Simulation summary

| Crystal | Symmetry | Case | Method | Remark | Result | experimental value |
|---|---|---|---|---|---|---|
| tetragonal CaGaN | P4/nmm | - | DFT (r2SCAN) | - | formation energy from the elements -0.86 eV/atom | - |
| tetragonal IrO2 (iridium(IV) oxide) | P42/mnm | +2.4% biaxial (001) strain at constant perpendicular cell length | DFT-PBEsol | - | mean density of states in a window of roughly ±0.2 eV centred on EF 0.515 states/eV per atom; intraband plasma frequency ωp (isotropic average) 3.772 eV; intraband plasma energy for polarisation parallel to the basal plane 4.071 eV; free-carrier plasma energy in the c direction 3.087 eV; product of resistivity and electron mean free path, averaged over directions 12.22 10⁻¹⁶ Ω m²; product of resistivity and electron mean free path in the ab plane 10.94 10⁻¹⁶ Ω m² | - |
| FeB-type LaSi | Pnma | - | PET-OMAD-S (machine-learned potential) | - | modulus of rigidity (Hill average) 31.83 GPa; aggregate Young's modulus Y (VRH) 82.29 GPa; Hill-averaged Poisson ratio 0.293; vL (polycrystal) 4.406 km s⁻¹; transverse sound velocity vt of the polycrystalline aggregate 2.385 km s⁻¹; Debye temperature derived from elastic moduli 271.8 K | Debye temperature 317 K (ceramic, calorimetric, heat capacity) |
| rhombohedral Ca2N (calcium subnitride) | R-3m | ε_biax = -1.5% in the (0001) plane | DFT-PBEsol | - | V/N 22.6 Å3/atom | unstrained Ca2N (R-3m): volume 24.02 Å³/atom (298 K, diffraction) |
| tetragonal Zn2SSe | P-4m2 | ε_biax = +3% in the (001) plane | DFT-PBEsol | - | bulk modulus B 65 GPa | - |
| Ba2CuO2I | R-3m | - | DFT-PBEsol | - | c33 66.75 GPa; c44 13.75 GPa; Hill-averaged Poisson ratio 0.349; vL (polycrystal) 3.517 km s⁻¹; transverse sound velocity vt of the polycrystalline aggregate 1.692 km s⁻¹; Debye temperature derived from elastic moduli 189.2 K | - |
| rhombohedral ZnSiN2 (zinc silicon nitride) | R3m | ε_biax = -1.5% in the (0001) plane | PBE+D3(BJ) | - | V/N 10.3 Å3/atom | - |
| orthorhombic FeAs2 (iron diarsenide) | Pnnm | -1.5% uniaxial deformation along [100] | PET-MAD-S 1.6 (machine-learned potential) | - | lattice thermal conductivity (κxx + κyy + κzz)/3 at room temperature 39.46 W/m-K; orientation-averaged phonon thermal conductivity at room temperature for isotopically pure material 39.79 W/m-K | - |
| tetragonal MgHgS2 | P-4m2 | -3% axial strain along [001] at fixed cross-section | DFT-PBEsol | - | mean nearest-neighbour (NN) spacing 2.447 angstrom; shortest S–neighbor distance in the first coordination shell 2.422 angstrom; maximum first-shell bond length around sulfur 2.522 angstrom | - |
| delta-Al3Ni2 | - | - | DFT-PBE | - | formation energy from the elements -0.60 eV/atom | formation enthalpy -282.4 kJ/mol, or -0.5854 eV/atom (hexagonal, 298 K) |
| cubic sodium monosulfide | - | - | DFT-PBE | - | V/N 23.7 Å3/atom | volume 23.39 Å³/atom (diffraction) |
| L12 PdCu3 | Pm-3m | ε_biax = -0.8% in the (001) plane | WC | - | mean density of states in a window of roughly ±0.2 eV centred on EF 0.377 states/eV per atom | - |
| Li | Im-3m | - | DFT (r2SCAN) | - | electron-phonon mass enhancement parameter λ 0.431; mean free path of electrons at room temperature 12.92 nm | Li (phase not stated): electron–phonon coupling constant 0.45 (point-contact (transport-like) lambda, free-electron model, point-contact spectroscopy) |
| trigonal In2GaAs3 | P-3m1 | - | WC | doubtful | mean density of states in a window of roughly ±0.2 eV centred on EF 0.495 states/eV per atom | - |
| rock-salt lead monoselenide | Fm-3m | +3.6% axial strain along [001] at fixed cross-section | DFT-PBEsol | - | strain energy per atom 13.45 meV atom⁻¹; applied uniaxial stress (σ > 0 for tension) 3.933 GPa | - |
| tetragonal WMoGe | I-4m2 | - | SevenNet-l3i5 (machine-learned potential) | - | V/N 17.0 Å3/atom | - |
| rhombohedral barium metatitanate | - | ε_biax = +1% in the (0001) plane | rigid-ion Morse (force field) | doubtful | strain energy per atom 2.912 meV atom⁻¹; average of the two in-plane principal stresses (tension taken as positive) 3.590 GPa | - |
| HfNbN | P3m1 | - | DFT-PBEsol | - | product of resistivity and electron mean free path, averaged over directions 30.71 10⁻¹⁶ Ω m²; product of resistivity and electron mean free path in the ab plane 33.24 10⁻¹⁶ Ω m²; c-axis resistivity–mean free path product 26.67 10⁻¹⁶ Ω m²; Hill-averaged Poisson ratio 0.279; vL (polycrystal) 5.869 km s⁻¹; transverse sound velocity vt of the polycrystalline aggregate 3.250 km s⁻¹ | - |
| geikielite (magnesium titanium trioxide) | - | - | DFT (LDA) | - | theoretical band gap 3.56 eV | band gap 3.7 eV (geikielite) |
| cubic TiRuIrAl | F-43m | - | SCAN | - | V/N 13.7 Å3/atom | - |
| zinc-blende gallium monoarsenide | - | pressure: 6 GPa | DFT-PBEsol | - | c44 59.49 GPa; Hill-averaged Poisson ratio 0.296; vL (polycrystal) 5.236 km s⁻¹; transverse sound velocity vt of the polycrystalline aggregate 2.818 km s⁻¹; Debye temperature derived from elastic moduli 339.1 K | GaAs (F-43m) at ambient pressure: longitudinal speed of sound 5.12 km/s, transverse speed of sound 3.35 km/s (single crystal, 300 K, piezoelectrically active shear mode); GaAs (cubic, F-43m) at ambient pressure: Debye temperature 344 K; GaAs (sphalerite, F-43m) at ambient pressure: Poisson's ratio 0.29; GaAs (zinc blende, F-43m) at ambient pressure: C44 59.4 GPa |
| cubic Pd3Ti | Pm-3m | in the Pd3Sn lattice | DFT-PBEsol | doubtful | mean density of states in a window of roughly ±0.2 eV centred on EF 0.385 states/eV per atom | - |
| Ba2NH | R-3m | -1% biaxial strain in the (0001) plane | DFT-PBE | - | theoretical band gap 1.00 eV | - |
| AlB2-type yttrium diboride | - | - | DFT (r2SCAN) | - | product of resistivity and electron mean free path in the ab plane 11.23 10⁻¹⁶ Ω m²; c-axis resistivity–mean free path product 15.04 10⁻¹⁶ Ω m² | - |
| AuAg2Ga | P-6m2 | - | DFT-PBEsol | - | V/N 16.6 Å3/atom | - |
| hexagonal MoNb2N3 | P-6m2 | - | DFT-PBEsol | - | D_calc 8.615 g cm⁻³; mean nearest-neighbour (NN) spacing 2.192 angstrom; a 2.912 angstrom; lattice parameter c 8.500 angstrom; Mo-site bond length averaged over the 6 nearest neighbours 2.175 angstrom | - |
| tetragonal W3Mo | P4/mmm | - | DFT (r2SCAN) | - | mean density of states in a window of roughly ±0.2 eV centred on EF 0.465 states/eV per atom | - |
| cubic BaCd3F8 | Pm-3m | - | DFT (LDA) | - | direction-averaged optical dielectric constant 2.842; directionally averaged long-wavelength refractive index 1.686; birefringence n∥ − n⊥ relative to the optic axis 0.000 | - |
| zinc-blende AlP | F-43m | +2.25% shear strain between [001] and [110] | PET-MAD-S 1.6+D3(BJ) (machine-learned potential) | - | lattice thermal conductivity (κxx + κyy + κzz)/3 at room temperature 122.2 W/m-K; orientation-averaged phonon thermal conductivity at room temperature for isotopically pure material 122.2 W/m-K | unstrained AlP (zincblende, F-43m): thermal conductivity 0.9 W/(cm K) |
| cubic perovskite caesium cadmium fluoride | - | ε_biax = +1% in the (001) plane | DFT (r2SCAN) | - | me* 0.42 mₑ | - |
| B6P | R-3m | +2.4% biaxial strain in the (0001) plane | DFT-PBEsol | - | theoretical band gap 2.30 eV | unstrained B6P (R-3m): band gap 3.3 eV (300 K, indirect) |
| tetragonal Ca2ZnN2 | I4/mmm | ε_biax = +0.8% in the (001) plane | DFT-PBE | - | me* 1.29 mₑ | - |